First-principles data

Co3Na2S6 [P-31m, #162] by DFT-r2SCAN -> magnetic moment 0.0 μB/atom
Bi2Pb2Ni3 [R-3m, #166] by DFT-r2SCAN -> magnetic moment 0.0 μB/atom
Zn7Ni9B4 [Cm, #8] by DFT-r2SCAN -> magnetic moment 0.0 μB/atom
Ti2Cr3Na3O10 [Cm, #8] by r2SCAN+U -> magnetic moment 0.0 μB/atom
InAcSrO4 [C2/m, #12] by DFT-r2SCAN -> magnetic moment 0.0 μB/atom
Na2UF8 [I4/mmm] by DFT-r2SCAN -> magnetic moment 0.0 μB/atom
BeRuMn2 [F-43m, #216] by DFT-r2SCAN -> magnetic moment 0.0 μB/atom
Cd2AgYTe4 [P3m1, #156] by r2SCAN+rVV10 -> magnetic moment 0.0 μB/atom
ZnLi6ON2 [R-3m, #166] by DFT-HSE06 -> magnetic moment 0.0 μB/atom
Heusler GaMnCo2 [Fm-3m, #225] by DFT-PBE -> magnetic moment 1.0 μB/atom [experimental value: saturation moment per atom 1.012 μB (L21 full Heusler (Cu2MnAl type), magnetometry)]
IrMgGd2O6 [P2_1/c, #14] by DFT-r2SCAN -> magnetic moment 1.3 μB/atom
FeOF [Pmn21] by r2SCAN+U -> magnetic moment 0.0 μB/atom
PbZn(OH)4 [C2] by r2SCAN+rVV10 -> magnetic moment 0.0 μB/atom
BeHF [Aem2, #39] by r2SCAN+rVV10 -> magnetic moment 0.0 μB/atom
L21 SnFeRh2 by DFT-r2SCAN -> magnetic moment 0.0 μB/atom [experimental value: SnFeRh2 (tetragonally distorted Heusler, I4/mmm): saturation moment per atom 0.76 μB (from low-field study)]
Mg3SeO6 [R-3] by DFT-r2SCAN -> magnetic moment 0.0 μB/atom